Li₂IrO₃ (space group C2/m), +3% uniaxial strain along [001] by vdW-DF-cx (remark: doubtful: the gap is so narrow that the bands may be crossed or inverted) -> calculated electronic band gap 0.09 eV
Li₄Cd₂SnGeS₈ (space group Pm), at 1 GPa by PBE+D3(BJ) -> calculated electronic band gap 2.23 eV
Pb2HfSnO6 (space group P4/mmm) by HSE06@PBE -> calculated electronic band gap 3.66 eV
YScInN3 (space group P3m1), +1.6% biaxial strain in the (10-10) plane by PBE0 -> calculated electronic band gap 2.84 eV
tetragonal BaTiO₃, at 8 GPa by r2SCAN0 -> calculated electronic band gap 4.38 eV [experiment: BaTiO3 (P4mm) at ambient pressure: band gap 3.2 eV]
monoclinic ZrO₂ (space group P2₁/c) by PBE0@PBE -> calculated electronic band gap 6.30 eV [experiment: band gap 5.5 eV]
MnFe6Co (space group P4/mmm) by PBE -> calculated electronic band gap 0.00 eV
Mg3ZnTe4 (space group Cmmm), +3% uniaxial strain along [001], other dimensions held by mBJ -> calculated electronic band gap 0.81 eV
In2Sc5N7 (space group I-4m2) by PW91 -> calculated electronic band gap 1.71 eV
rock-salt CaTe (space group Fm-3m) by LDA -> calculated electronic band gap 1.19 eV [experiment: optical gap 4.1 eV]
Tl₂Na₃Ag₃Se₄ (space group Cm) by HSE06@PBE -> calculated electronic band gap 1.66 eV
Mg₂PBr (space group P3m1) by HSE06@PBE -> calculated electronic band gap 2.62 eV
InSe, ultrathin sheet by HSE06@PBE -> calculated electronic band gap 2.41 eV
scheelite-type NaTcO₄ (space group I4₁/a) by PBEsol -> calculated electronic band gap 2.94 eV
baddeleyite-type TiO2 (space group P21/c) by GW (G0W0@PBE) -> calculated electronic band gap 3.58 eV [experiment: TiO2 (anatase, I41/amd): band gap 3.2 eV (bulk value)]
rock-salt AgCl by LDA -> calculated electronic band gap 0.61 eV [experiment: band gap 3.2 eV (rock-salt, 300 K, indirect)]
Co3S4 (space group Fd-3m), +1.5% uniaxial strain along [001], other dimensions held by PBE -> calculated electronic band gap 0.00 eV
SnSi₂O₆ (space group C222), on the lattice of GeSi2O6 by HSE06 -> calculated electronic band gap 5.14 eV
Pt₂Ge₃ (space group Pnma), +0.8% uniaxial strain along [001] by r²SCAN -> calculated electronic band gap 0.00 eV
ZrSiO₄ (space group R3̄m), at 2 GPa by PBE -> calculated electronic band gap 3.85 eV [experiment: ZrSiO4 (amorphous) at ambient pressure: band gap 6.0 eV]
Sn5Si7 (space group Cm) by PBEsol -> calculated electronic band gap 0.00 eV
MgHgF4 (space group Cmmm) by WC -> calculated electronic band gap 2.02 eV
Ti₂SiPb (space group P6̄m2), -0.5% biaxial strain in the (0001) plane by PBE -> calculated electronic band gap 0.00 eV
Zn2SeTe (space group R3m) by HSE06@PBE -> calculated electronic band gap 1.35 eV [experiment: ZnSe0.5Te0.5 (alloy, F-43m): band gap 2.12 eV]